First-principles data

According to MACE-MPA-0 (machine-learned potential), Li2Y (Fd-3m) has a polycrystalline P-wave velocity of 3.167 km s⁻¹, a transverse elastic wave velocity in the polycrystal of 1.684 km s⁻¹ and a Debye temperature from elastic constants of 195.8 K.
At the SevenNet-l3i5+D3(BJ) (machine-learned potential) level, arsenolite (arsenic(III) oxide) (Fd$\bar{3}$m) shows a polycrystalline P-wave velocity of 2.471 km s⁻¹, a transverse elastic wave velocity in the polycrystal of 1.554 km s⁻¹ and a Debye temperature from elastic constants of 198.7 K. Experimentally, As2O3 (phase not stated) has a Debye temperature of 140 K (measured at about half the Debye temperature).
At the PET-OMat-S (machine-learned potential) level, thallium(I) iodide (Fm$\bar{3}$m) shows a polycrystalline P-wave velocity of 1.861 km s⁻¹, a transverse elastic wave velocity in the polycrystal of 0.966 km s⁻¹ and a Debye temperature from elastic constants of 90.43 K. Experimentally, TlI (Cmcm) has a Debye temperature of 103 K (polycrystal, calorimetric, specific heat at 1.7-20 K).
At the PBEsol level, AuCu3-type lanthanum tristannide shows a polycrystalline P-wave velocity of 3.446 km s⁻¹, a transverse elastic wave velocity in the polycrystal of 1.897 km s⁻¹ and a Debye temperature from elastic constants of 209.9 K. In the lab, LaSn3 (Pm-3m) shows a Debye temperature of 205 K (calorimetric, experimental value quoted from Bucher et al.).
According to PET-OMat-S (machine-learned potential), molybdenum ditelluride (Pa$\bar{3}$) has a polycrystalline P-wave velocity of 3.800 km s⁻¹, a transverse elastic wave velocity in the polycrystal of 1.890 km s⁻¹ and a Debye temperature from elastic constants of 214.6 K.
At the PET-MAD-S 1.6 (machine-learned potential) level, ruthenium aluminide (P2$_{1}$3) (keeping the RuSi lattice) shows a polycrystalline P-wave velocity of 6.605 km s⁻¹, a transverse elastic wave velocity in the polycrystal of 3.496 km s⁻¹ and a Debye temperature from elastic constants of 493.3 K.
According to MACE-MPA-0 (machine-learned potential), platinum diphosphide (Pa$\bar{3}$) (keeping the PtAs$_{2}$ lattice) has a polycrystalline P-wave velocity of 4.838 km s⁻¹, a transverse elastic wave velocity in the polycrystal of 3.282 km s⁻¹ and a Debye temperature from elastic constants of 403.8 K.
At the rSCAN level, inverse perovskite Ba3PbO (Pm-3m) (remark: doubtful) shows a polycrystalline P-wave velocity of 3.401 km s⁻¹, a transverse elastic wave velocity in the polycrystal of 2.031 km s⁻¹ and a Debye temperature from elastic constants of 207.7 K.